formula & space group & system & method & remark & formation energy [eV per atom] & experimental value \\
\hline
RbGeCl3 & P21/m & - & PBEsol & - & -1.35 & - \\
Co2MnWP2 & Pmn21 & - & MACE-MPA-0 (machine-learned potential) & - & -0.55 & - \\
B-tantalum pentoxide & - & - & PBEsol & - & -2.89 & Ta2O5 (phase not stated): formation enthalpy = -489 kcal/mol (298 K) \\
hexagonal nickel monoaluminide (NiAl) & P6/mmm, No. 191 & - & MACE-MPA-0 (machine-learned potential) & - & -0.48 & NiAl (CsCl type, Pm-3m): formation enthalpy = -0.614 eV/atom (298 K) \\
orthorhombic NiZnAs$_2$Te$_2$ & Pmn2$_1$, No. 31 & - & LDA & - & -0.02 & - \\
orthorhombic ZrPbH$_3$ & Cmcm, No. 63 & - & PET-MAD-S 1.6 (machine-learned potential) & - & -0.16 & - \\
tetragonal Sr$_4$Sb$_4$Bi$_3$P & I4mm, No. 107 & - & MACE-MPA-0 (machine-learned potential) & - & -0.50 & - \\
trigonal VAlBi & P3$_1$12, No. 151 & - & LDA & doubtful & 0.21 & - \\
rhombohedral K$_2$BiPb$_3$ & R$\bar{3}$m, No. 166 & - & PET-OMat-S (machine-learned potential) & - & -0.24 & - \\
SbScSe2Te & R3m & sheet, 1 layer & LDA & doubtful: it includes the strain energy of another functional's geometry & -0.77 & - \\
monoclinic calcium bromide chloride (CaBrCl) & P2/m, No. 10 & - & PET-OMat-S (machine-learned potential) & - & -2.38 & - \\
Ge2SeTe & Cm & - & vdW-DF-cx & doubtful: it includes the strain energy of another functional's geometry & -0.22 & - \\
trigonal ordered In$_{0.5}$Ga$_{0.5}$Se & P3m1, No. 156 & 2D form, 1 monolayer & optB86b-vdW & doubtful: it includes the strain energy of another functional's geometry & -0.44 & - \\
hexagonal Sc$_3$In$_2$Ga$_3$ & P$\bar{6}$m2, No. 187 & - & MACE-MPA-0 (machine-learned potential) & - & -0.31 & - \\
chalcopyrite copper indium diselenide & I$\bar{4}$2d, No. 122 & - & LDA & - & -0.36 & formation enthalpy = -200 kJ/mol \\
rhombohedral LaAlO3 & R-3c & - & LDA & doubtful: it includes the strain energy of another functional's geometry & -3.71 & formation enthalpy = -3588 kJ/mol for La2Al2O6 (298 K) \\
MgGa2O4 & R3m & - & WC & doubtful: it includes the strain energy of another functional's geometry & -2.20 & - \\
tetragonal bismuth oxyselenide (Bi$_2$O$_2$Se) & I4/mmm, No. 139 & - & PBEsol & - & -1.05 & formation enthalpy = -437.7 kJ/mol, or -0.9072 eV/atom (298 K, temperature dependence of measured decomposition pressure) \\
GaAl4N5 & Imm2 & - & MACE-MPA-0 (machine-learned potential) & - & -1.27 & - \\
K3RbH4 & Pm-3m & - & PBE & - & -0.31 & - \\
trigonal GaAlNP & P3m1, No. 156 & - & PBE & - & -0.48 & - \\
monoclinic RbBSe$_3$ & P2$_1$/c, No. 14 & - & LDA & - & -0.54 & - \\
Ba4Si3GeO12 & P1 & - & r2SCAN & doubtful: it includes the strain energy of another functional's geometry & -3.08 & - \\
monoclinic yttrium niobate (YNbO$_4$) & P2/c, No. 13 & - & PBEsol & - & -3.26 & - \\